Simulation summary

MgHg$_{4}$Te$_{5}$ (I-4m2) was studied in DFT-PBE (remark: doubtful: it includes the strain energy of another functional's geometry), where its formation energy from the elements equals -0.33 eV atom⁻¹.

Al$_{2}$Ga$_{4}$Se$_{3}$S$_{3}$ (Cm) was studied in r²SCAN+D3(BJ), where its formation energy from the elements equals -0.83 eV atom⁻¹.

The (100) surface plane of Co$_{3}$B (tricobalt boride) (Pnma) (7.6 Å film) was studied in DFT-PBEsol, where its magnetic moment equals 0.90 μ_B/atom.

MnCoPd$_{2}$(110) (Pmmm) (4.4 Å film) was studied in DFT-PBE, where its DOS near E$_{F}$ (about ±0.2 eV) equals 1.030 states/eV per atom, its spin polarization ratio near the Fermi energy equals -61.85 % and its largest local magnetic moment (spin contribution) equals 3.959 Bohr magnetons.

HfTiO4 (P321) was studied in DFT-PBEsol, where its crystallographic density D$_{x}$ equals 3.104 g/cm3, its mean nearest-neighbour distance equals 1.857 Å, its lattice parameter along the a axis equals 5.976 Å, its unit-cell parameter c equals 10.04 Å and its Hf–neighbour distance averaged over the 4 closest atoms equals 1.931 Å. Experimentally, HfTiO4 (Pbcn) has a density of 7.21 g/cm³.

ZrTaC$_{2}$(10-10) (R-3m) (3.7 Å film) was studied in DFT-PBEsol, where its surface formation energy equals 3.11 J/m².

wurtzite indium monoantimonide(11-20) (P6$_{3}$mc) (4.6 Å film) was studied in DFT-r2SCAN, where its surface formation energy equals 0.35 J/m².

Within MACE-MPA-0 (machine-learned potential), a neutral scandium monovacancy (site 1 of 3) in Sc$_{7}$AlN$_{8}$ (Cmmm) (32-atom cell, from the pure elements) is found to have an E$_{f}$ of 8.38 eV.

Zn$_{2}$SeTe(11-20) (P3m1) (6.3 Å film) was studied in HSE06@PBE, where its E$_{vac}$ − E$_{VBM}$ equals 6.18 eV.

A neutral lithium monovacancy in alpha-lithium metaaluminate (28-atom cell, from the pure elements) was studied in PBE+D3 (remark: doubtful: it includes the strain energy of another functional's geometry), where its E$_{f}$ equals 5.21 eV.

Within DFT-PBEsol, delta′-dititanium nitride(001) (4.4 Å film) is found to have a mean nearest-neighbour distance of 2.079 Å, a film thickness (nucleus to nucleus) of 2.521 Å and a minimum interatomic distance of 2.075 Å.

Within DFT-PBE, CdZnO$_{2}$ (R3m) is found to have a volume per atom of 14.5 Å³/atom.

Within DFT-HSE06, tetragonal scheelite bismuth orthovanadate (I4$_{1}$/a) is found to have a calculated direct band gap of 3.346 eV.

Within DFT (LDA), Ge$_{2}$SiC(100) (Pmn2$_{1}$) (6.2 Å film) (remark: doubtful: it includes the strain energy of another functional's geometry) is found to have a surface formation energy of 1.49 J/m².

A neutral indium monovacancy (next to 4 P) in In$_{3}$P$_{2}$As (P3m1) (24-atom cell, from the pure elements) was studied in DFT-PBEsol (remark: doubtful), where its E$_{f}$ equals 3.93 eV.

Within WC, substitutional arsenic on the tellurium site in wurtzite magnesium telluride (1 in 18) (remark: doubtful) is found to have a net μ$_{spin}$ per cell of 0.257 Bohr magnetons and a largest local magnetic moment (spin contribution) of 0.109 Bohr magnetons.

ε-FeSi (P213) was studied in DFT-HSE06 (remark: doubtful: the step to a band edge, which was taken from another method's bands, may not hold here), where its calculated band gap E$_{g}$ equals 1.43 eV. Experimentally, it has a band gap of 0.06 eV (B20, approximate value).

Mo$_{4}$Re(100) (C2/m) (6.4 Å film) was studied in DFT-PBEsol, where its DOS near E$_{F}$ (about ±0.2 eV) equals 1.241 states/eV per atom.

Mg$_{5}$CdO$_{6}$ (C2/m) was studied in MACE-MPA-0 (machine-learned potential), where its volume per atom equals 10.3 Å³/atom.

The (100) surface plane of MgO (magnesium monoxide) (P4$_{2}$/mnm) (13.9 Å film) was studied in rigid-ion Morse (force field), where its surface formation energy equals 0.93 J/m². Experimentally, MgO (NaCl structure, Fm-3m) has a surface energy of 1.2 J/m² ((100) face, cleavage).

Within DFT-PBEsol, a (001) thin film of Sc$_{2}$InN$_{3}$ (about 10 Å thick ({110} on the underlying cubic axes), with Ga for the outermost Sc) is found to have a mean nearest-neighbour distance of 2.104 Å, a separation of the outermost nuclei along the surface normal of 7.771 Å and a minimum distance d$_{min}$ from a substitution site to any atom in the rest of the slab of 2.049 Å.

CoCu (P-3m1) was studied in MACE-MPA-0 (machine-learned potential), where its G$_{VRH}$ equals 63.58 GPa, its Young's modulus E in the Hill approximation equals 167.4 GPa, its C11 equals 270.3 GPa, its C12 equals 111.2 GPa, its C13 equals 79.80 GPa and its C33 equals 284.6 GPa.

Within DFT-PBE, ZrN (zirconium(III) nitride) (P6$_{3}$/mmc) (remark: doubtful) is found to have a mean Fermi velocity ⟨v$_{F}$⟩ of 4.557 10⁵ m/s.

ZrTiO4 (I-4m2) was studied in PET-MAD-S 1.6 (machine-learned potential), where its volume per atom equals 12.9 Å³/atom.

Within DFT-PBE, substitutional nitrogen on the carbon site (site 4 of 4) in ZrTa$_{6}$C$_{7}$ (C2/m) (1 in 21) is found to have a lattice parameter along the a axis of 5.513 Å, a cell parameter along the b axis of 3.183 Å, a unit-cell parameter c of 18.29 Å, a doped-site bond distance d$_{avg}$, averaged over the 6 nearest neighbours of 2.302 Å and a volume change per atom of -0.224 %.

Zr2Ti2Si3Ge (P1) was studied in DFT-PBEsol, where its DOS near E$_{F}$ (about ±0.4 eV) equals 0.407 states/eV per atom.

Within HSE03, a two-dimensional crystal of GeBi$_{2}$Te$_{4}$ (R-3m) (1 layer) is found to have a calculated band gap E$_{g}$ of 1.27 eV. Experiment gives bulk GeBi2Te4 (R-3m) a band gap of 0.2 eV.

MoPt$_{2}$ (Immm) was studied in optB88-vdW (remark: doubtful: it includes the strain energy of another functional's geometry), where its formation energy from the elements equals -0.35 eV atom⁻¹.

MoSi2-type Au$_{2}$Al(001) (I4/mmm) (13.1 Å film) was studied in vdW-DF-cx, where its DOS near E$_{F}$ (about ±0.2 eV) equals 0.274 states/eV per atom.

Within DFT-r2SCAN, a neutral H vacancy in fluorite-type NbH2 (Fm-3m) (48-atom cell) is found to have a DOS near E$_{F}$ (about ±0.4 eV) of 0.334 states/eV per atom.

A two-dimensional crystal of BiSbTe$_{3}$ (C2/m) (1 layer) was studied in PBE+D3(BJ), where its electron affinity equals 4.26 eV.

Within LDA+SOC, monoclinic HfSnTe3S (Pm) (remark: doubtful) is found to have a DOS near E$_{F}$ (about ±0.2 eV) of 0.325 states/eV per atom.